First-principles data

| compound | symmetry | case | method | result | experiment |
|---|---|---|---|---|---|
| In4NP2Sb | P3m1 | - | HSE06 | density of states within about 0.2 eV of the Fermi level 0.082 states/eV per atom | - |
| Mn2SnSe4 | Cmmm | - | AM05 | theoretical band gap 0.0 eV | - |
| Ta2AlW6Ti3 | Imm2 | - | HSEsol | volume 16 Å³ per atom | - |
| Sn2PbGeSe8 | P2/m | +3% shear strain between [100] and [010] | rVV10 | theoretical band gap 0.0 eV | - |
| TiV3Ru4 | Im-3m | - | r²SCAN+SOC | magnetic moment 0.3 μB per atom | - |
| InGaAlN3 | P3m1 | +1% uniaxial strain along [0001] | r²SCANh | theoretical band gap 1.8 eV | - |
| γ-caesium lead iodide | Pnma | -0.5% biaxial strain in the (001) plane | HSE06 | volume 47 Å³ per atom | unstrained CsPbI3 (Pnma): volume = 44.39 Å³/atom (293 K, diffraction) |
| PtBiTe | Pmn2_1 | +0.8% uniaxial strain along [001] | r2SCAN | lowest optical phonon at the zone centre (negative if imaginary) 54.56 cm⁻¹ | - |